{"compound": "CrTi3O8", "space_group": "Cmmm", "method": "hybrid DFT (HSE06)", "heat of formation [eV/atom]": -2.8}
{"compound": "TiSi5O12", "space_group": "C2", "method": "DFT (r2SCAN)", "self-trapping energy for holes [eV]": 0.68, "self-trapped hole level depth [eV]": 1.91}
{"compound": "ZrCu", "space_group": "P4/nmm", "method": "DFT (r2SCAN)", "heat of formation [eV/atom]": -0.1}
{"compound": "Ca11CdW2O12F12(011) surface", "space_group": "P1", "method": "r²SCAN+rVV10", "E_surf [J/m2]": 0.9}
{"compound": "KCuSi4O9", "space_group": "C2/m", "method": "DFT (r2SCAN)", "heat of formation [eV/atom]": -2.6}
{"compound": "Nb4SiC3 MAX phase(10-10) surface", "method": "DFT (r2SCAN)", "vacuum work function [eV]": 3.8}
{"compound": "TlBiMoO5", "space_group": "P-1", "method": "DFT (r2SCAN)", "heat of formation [eV/atom]": -1.7}
{"compound": "LiSr3AlSb2Se2", "space_group": "R3m", "method": "r²SCAN+rVV10", "bulk modulus B [GPa]": 44}
{"compound": "CsPd2Sn", "space_group": "Pmmn", "method": "DFT (r2SCAN)", "magnetic moment per atom [μ_B/atom]": 0.0}
{"compound": "Ra2P2S6(10-1) surface", "space_group": "P21/c", "method": "r²SCAN+rVV10", "E_surf [J/m2]": 0.3}
{"compound": "BaBeTe2", "space_group": "I4/mcm", "method": "r²SCAN+rVV10", "volume per atom [Å³ per atom]": 29}
{"compound": "Lu6Zr13N20(0001) surface", "space_group": "R-3m", "method": "DFT (r2SCAN)", "vacuum work function [eV]": 5.7}
{"compound": "Y2Co3Ga", "space_group": "P63/mmc", "method": "DFT (r2SCAN)", "theoretical band gap [eV]": 0.0}
{"compound": "NaSrP", "space_group": "P-62m", "method": "hybrid DFT (HSE06)", "theoretical smallest valence-to-conduction band separation at the same k-point [eV]": 2.04, "bandgap calculated with spin–orbit coupling (SOC) [eV]": 2.03}
{"compound": "sodium metavanadate", "space_group": "Pbcn", "method": "DFT (r2SCAN)", "magnetic moment per atom [μ_B/atom]": 0.0}
{"compound": "Cu5Zn8", "space_group": "I-43m", "method": "DFT (r2SCAN)", "bulk modulus B [GPa]": 126, "experimental value": "bulk modulus = 121 GPa (synchrotron powder XRD in a diamond anvil cell to 50 GPa)"}